At the r²SCAN+U level, Mn3Pd2F10 [P42/mnm] shows a crystal density of 4.66 g/cm³ and an energy relative to the most stable decomposition products of 18 meV atom⁻¹.
According to r²SCAN+U, FeF₂ [I4₁/amd] has a formation energy per atom of -2.3 eV/atom. When FeF2 (P42/mnm) is measured, the formation enthalpy is -711.3 kJ/mol (298 K).
According to r²SCAN+U, TiTaO₄ [Pc] (remark: the magnetic order is undecided) has a magnetic moment of 0.2 μ_B/atom.
According to DFT-r2SCAN, BaNi4Si4 [I4/m] has a magnetic moment of 0.0 μ_B/atom.
At the DFT-PBE level, GeSb₂O₆ [P312] shows a crystal density of 5.94 g/cm³, an energy relative to the most stable decomposition products of 40 meV atom⁻¹ and an energy of cohesion of 4.46 eV/atom.
At the r²SCANh level, Ag3PS4 [R3] shows a theoretical smallest direct gap of 2.65 eV, a crystal density of 4.67 g/cm³ and an energy relative to the most stable decomposition products of 65 meV atom⁻¹. As measured, Ag3PS4 (Pmn21) has a band gap of 2.43 eV (powder, diffuse reflectance).
According to DFT-r2SCAN, LiY4RhSi4 [C2/m] has a formation energy per atom of -0.9 eV/atom.
According to DFT-r2SCAN, PdCu₄ [I4/m] has a theoretical band gap of 0.0 eV.
According to DFT-HSE06, PdBe₅ [F4̄3m] has a theoretical band gap of 0.0 eV.
According to DFT-r2SCAN, Zr₃AlO [Pm3̄m] has a crystal density of 6.02 g/cm³, an energy relative to the most stable decomposition products of 156 meV atom⁻¹, an energy of cohesion of 5.97 eV/atom and a DOS at E_F of 1.01 per eV per atom.
At the DFT-r2SCAN level, Sr3CoO5 [I4/mcm] shows a magnetic moment of 0.0 μ_B/atom.
At the DFT-r2SCAN level, Fe₃As [Pm3̄m] shows a highest magnetic moment on any atom of 2.92 Bohr magnetons, a magnetic polarization J of 1.97 T, an absolute spin polarisation at the Fermi level of 20 % and an energy change from FM to the most stable non-FM ordering of 119.7 meV per magnetic atom.